First-principles data

HSE06 hybrid DFT gives LaRu2SiAs (I4mm) (+0.5% biaxial strain in the (001) plane) an average volume per atom of 18.0 A^3/atom.

DFT (PBEsol) predicts that CuGaGe2O6 (R3) (remark: without LO-TO splitting) has an ω_max(Γ) of 654 cm-1.

DFT (PBEsol) predicts that Sr3Be3SbAs2H3 (R3) has a formation enthalpy of -0.72 eV atom⁻¹.

r2SCAN meta-GGA predicts that NaCuMgSnSe4 (I-4) has an average electron effective mass of 0.15 m₀.

r2SCAN meta-GGA gives D03 Cu3Al ([111] axis strained uniaxially by +1.5%) a calculated energy band gap of 0.00 eV.

r2SCAN meta-GGA predicts that AgScSnS4 (Imma) has a lowest Γ-point phonon frequency excluding acoustic modes (imaginary reported as negative) of 61.65 cm-1 and a lattice thermal conductivity (κxx + κyy + κzz)/3 at 300 K with one isotope per element of 2.201 W m⁻¹ K⁻¹.

DFT (PBEsol) gives ordered Ga0.25Al0.75As (P3m1) (remark: doubtful) a mean high-frequency relative permittivity of 10.36 and a polarization-averaged long-wavelength refractive index of 3.218. In the lab, Ga0.25Al0.75As (alloy, F-43m) shows a refractive index of 3.027 (film, at 1550 nm, m-line grating coupling).

DFT-LDA gives BN (P-6m2) (remark: without LO-TO splitting) an ω_max(Γ) of 1398 cm-1. When BN (hexagonal, AA' stacking, P63/mmc) is measured, the highest zone-centre phonon is 1367 cm⁻¹ (infrared spectroscopy).

r2SCAN meta-GGA gives CsSeO4 (P-1) a ΘD (elastic) of 177.8 K.

r2SCAN meta-GGA gives Mg3HgSe4 (R-3m) (remark: without LO-TO splitting) an ω_max(Γ) of 317 cm-1.

DFT (PBEsol) predicts that ordered Cd0.8Zn0.2S0.2Te0.8 (R3m) ((11-20) in-plane biaxial strain of -1.5%) has a lowest Γ-point phonon frequency excluding acoustic modes (imaginary reported as negative) of 20.58 cm-1.

DFT (PBEsol) gives ZrAuGa2 (P4/mmm) an average volume per atom of 17.1 A^3/atom.